Calculated properties

* MgZn2S2Se in P3m1, at 4 GPa: PBEsol cell volume per atom 20.3 Å³/atom
* ZrSi3Ge4 in P3m1: SCAN cell volume per atom 23.1 Å³/atom
* NbSi7C8 in P3m1: PET-OMAD-S (machine-learned potential) cell volume per atom 10.8 Å³/atom
* SnTiPb2O6 in P4/mmm: PBEsol cell volume per atom 12.8 Å³/atom
* MgO in F-43m: revPBE cell volume per atom 12.6 Å³/atom [expt.: MgO (Fm-3m): volume 9.34 Å³/atom (diffraction)]
* YSc2In2N5 in Imm2, +0.8% biaxial strain in the (001) plane: PET-MAD-S 1.6 (machine-learned potential) cell volume per atom 12.6 Å³/atom
* PbSiO3 in Pm-3m: LDA cell volume per atom 9.9 Å³/atom [expt.: PbSiO3 (P2/c): volume 14.79 Å³/atom (diffraction)]
* GaP: r2SCAN cell volume per atom 20.3 Å³/atom [expt.: volume 20.24 Å³/atom (diffraction)]
* delafossite CuGaO2 in R-3m: PBEsol cell volume per atom 10.9 Å³/atom [expt.: volume 11.32 Å³/atom (diffraction)]
* Se5Te in C2, biaxial ε_∥ = -3%, (010) plane: PBE+D3(BJ) cell volume per atom 24.9 Å³/atom
* VHf2TiO8 in Pmmm: PET-OMat-S (machine-learned potential) cell volume per atom 11.6 Å³/atom
* NiKRbSb2 in Cmcm: PBE cell volume per atom 33.2 Å³/atom
* In6P5As in C222: GFN1-xTB (tight binding) cell volume per atom 26.8 Å³/atom
* Mo2TiZrSi8 in Pm: r2SCAN cell volume per atom 14.8 Å³/atom
* HfWS3Se in P3m1: rev-vdW-DF2 cell volume per atom 20.7 Å³/atom
* AlKTe2 in I4/mcm, biaxial ε_∥ = +2%, (001) plane: PBEsol cell volume per atom 32.3 Å³/atom
* Co2NiS4 in Fd-3m: LDA cell volume per atom 13.5 Å³/atom
* Al2PAs in R3m, biaxial ε_∥ = +1.2%, (0001) plane: PBE cell volume per atom 22.7 Å³/atom
* In2Ga2PAs3 in R3m: SevenNet-0 (machine-learned potential) cell volume per atom 25.8 Å³/atom
* TiS2 in P63mc: PBE+D3(BJ) cell volume per atom 18.5 Å³/atom [expt.: TiS2 (C2/m): volume 39.12 Å³/atom (diffraction)]
* GeSi4 in Cm, biaxial ε_∥ = -1%, (100) plane: PET-OMat-S (machine-learned potential) cell volume per atom 20.7 Å³/atom
* RbSn2N3O12 in R-3: MACE-MPA-0 (machine-learned potential) cell volume per atom 11.9 Å³/atom
* wurtzite AlN in P63mc, at 12 GPa: PBE cell volume per atom 10.1 Å³/atom [expt.: AlN (P63mc) at ambient pressure: volume 10.43 Å³/atom (diffraction)]
* AlGa5As6 in Cm: PET-OMat-S (machine-learned potential) cell volume per atom 23.8 Å³/atom